Computed values

GaAlAsP [R3m], 4 + 4 superlattice
functional: PBE+D3
atomic volume: 21.9 A^3/atom

dhcp Al
functional: EAM (force field)
atomic volume: 16.9 A^3/atom
experiment: Al (Fm-3m): volume = 16.41 Å³/atom (diffraction)

Fe4NiPtB6 [Amm2], 1/1 superlattice
functional: PBE
atomic volume: 8.4 A^3/atom

wurtzite HgS [P63mc]
functional: r2SCAN
atomic volume: 26.2 A^3/atom
experiment: HgS (F-43m): volume = 25.05 Å³/atom (diffraction)